DFT results

Formula & Symmetry & Case & Method & Remark & Result & observed \\
\hline
La$_{2}$Ba$_{2}$O$_{5}$ & P2$_{1}$/c, No. 14 & (001) plane strained biaxially by +1.5% & PBEsol & - & V/N 17.9 Å³/atom & - \\
PtTiZrHfS$_{8}$ & P2/m, No. 10 & - & r2SCAN+rVV10 & - & strong-absorption onset (α = 10 μm⁻¹) 1.506 eV; optical reflectance for 589 nm light 42.36 %; optical constant n at 589 nm 3.916; k (589 nm) 1.735; optical constant n at 193 nm 1.885; k (193 nm) 1.703 & - \\
MoFe2B4 & Immm & - & r²SCAN & - & V/N 8.3 Å³/atom & volume = 8.47 Å³/atom (diffraction) \\
Y$_{2}$Mg$_{3}$O$_{6}$ & R3m, No. 160 & - & optPBE-vdW & doubtful & electron band mass 0.68 m₀ & - \\
CoRhMnSi & F$\bar{4}$3m, No. 216 & (001) plane strained biaxially by -1% & TM & - & net spin moment 1.25 μ_B/atom & - \\
Nb$_{2}$GeSe$_{2}$ & R$\bar{3}$m, No. 166 & under uniaxial strain of -3.6% in the [1$\bar{1}$00] direction, other dimensions fixed & LDA & doubtful: the average over energy may be far from the value at the Fermi level itself, and can even change the other way & electronic density of states near the Fermi level (within about 0.2 eV) 0.624 states/eV per atom & - \\
Cs3Rb3Bi2 & P3m1 & +0.8% biaxial strain in the (0001) plane & r²SCAN & - & theoretical direct band gap 0.352 eV & - \\
Cu$_{8}$Mg & I4/mmm, No. 139 & keeping the MgZn$_{8}$ lattice & HSE06 & - & theoretical E$_{g}$ 0.00 eV & - \\